First-principles data

Sb2Hf2O7 [No. 227] / SevenNet-0 (machine-learned potential) / shear modulus (VRH average): 69.55 GPa / modulus of elasticity (Hill average): 182.3 GPa / c11: 268.1 GPa / c12: 106.4 GPa / c44: 62.90 GPa / Poisson's ratio from the Hill-averaged bulk and shear moduli: 0.310
PtZrS2Se2, isolated sheet, biaxially strained in plane by -0.75% / HSE06@PBE / computed minimum direct band gap: 1.768 eV
NbTaTiC3 [No. 164], P-3m1 atomic arrangement with 0% mixed pairs / rev-vdW-DF2 / V/N: 10.9 Å³/atom
PtGeSTe [No. 160] / WC / formation energy per atom: -0.12 eV atom⁻¹
WGeSi [No. 8], +1.6% uniaxial strain parallel to [001] / LDA / N(E) within ~0.4 eV of EF: 0.212 states/eV per atom
Co3Pd [No. 225] / GGA-PBEsol / computed band gap Eg: 0.00 eV
SnZn6Ge [No. 25] / r²SCAN / formation energy per atom: 0.20 eV atom⁻¹
Pb2HfTiO6 [Pmm2] / MACE-MPA-0 (machine-learned potential) / V/N: 14.0 Å³/atom
ZnMnMgN3 [No. 9], +2.4% isotropic strain within the (100) plane / GGA-PBE / maximum first-shell bond length around magnesium: 2.146 Å / lattice strain Δd/d0 of the (100) planes: -1.806 %
gallium phosphide (GaP) / GGA-PBE / hole effective mass mh* harmonically averaged over directions: 0.213 m0; vs experiment: hole mass 0.6 m_e (single value)
Al2Ga3P5 [No. 160] / r2SCAN+rVV10 (remark: doubtful: it includes the strain energy of another functional's geometry) / formation energy per atom: -0.59 eV atom⁻¹
ZnPbSSe [No. 156] / LDA / hole effective mass mh* harmonically averaged over directions: 0.514 m0
Ti3ZrSi3Ge [No. 6] / GGA-PBE / computed band gap Eg: 0.00 eV
Zn5CdMg2O8 [No. 8], -0.5% isotropic strain within the (001) plane / MACE-MPA-0 (machine-learned potential) / energy difference ΔE with respect to the unstrained lattice: 0.295 meV/atom / mean biaxial stress (tension positive): -0.741 GPa
AlGaMn4C2 [No. 187] / MACE-MPA-0 (machine-learned potential) / formation energy per atom: -0.22 eV atom⁻¹
MgCoAu [Amm2], at 2.5 GPa / EAM (force field) (remark: doubtful: it relaxed to a cell whose proportions differ from the given one's by over 8%) / V/N: 15.9 Å³/atom
silver (Ag) / AM05 / incompressibility: 114 GPa; vs experiment: bulk modulus 101 GPa
Mo3WS7Se [No. 156], +1% isotropic strain within the (0001) plane / r2SCAN+rVV10 / electron effective mass: 0.61 m0
AlCrTiC [No. 164] / WC / N(E) within ~0.2 eV of EF: 0.471 states/eV per atom
Sn2NbHfS8 [No. 8], -1% isotropic strain within the (100) plane / PBE+D3(BJ) / N(E) within ~0.4 eV of EF: 0.213 states/eV per atom / energy difference ΔE with respect to the unstrained lattice: 2.020 meV/atom / mean biaxial stress (tension positive): -1.415 GPa
AlMnLa2O6 [No. 123] / PET-OMat-S (machine-learned potential) / shear modulus (VRH average): 82.17 GPa / modulus of elasticity (Hill average): 211.1 GPa / c11: 289.2 GPa / c12: 111.8 GPa / c13: 130.5 GPa / c33: 180.8 GPa
C15 CaPd2 [Fd-3m] / GGA-PBE / V/N: 19.3 Å³/atom
Pb2Mo [No. 180] / GGA-PBE / V/N: 23.1 Å³/atom
SiSn [No. 15] / r²SCAN / N(E) within ~0.2 eV of EF: 0.196 states/eV per atom